IrCuIn4 (P4/mmm, No. 123) by BLYP -> average volume per atom 24 Å^3/atom
KCuO (Cmcm, No. 63) by AM05 -> average volume per atom 22 Å^3/atom [measured: KCuO (I-4m2): volume 19.82 Å³/atom (diffraction)]
CaCdLaAg (P4mm, No. 99) by r2SCAN -> average volume per atom 28 Å^3/atom
CuInSiS4 (I-4), +0.5% biaxial strain in the (001) plane by r2SCAN+D4 -> average volume per atom 22 Å^3/atom
V5Mo3 (Cmmm, No. 65) by r2SCAN -> average volume per atom 14 Å^3/atom
ordered Mg0.5Hg0.5S (R-3m, No. 166), -0.5% biaxial strain in the (0001) plane by WC -> average volume per atom 24 Å^3/atom
VOsSb (F-43m) by PET-OMat-S (machine-learned potential) -> average volume per atom 19 Å^3/atom
AlSb (P63/mmc), -2% biaxial strain in the (0001) plane by rMS-RPBEl -> average volume per atom 23 Å^3/atom [measured: unstrained AlSb (F-43m): volume 28.86 Å³/atom (diffraction)]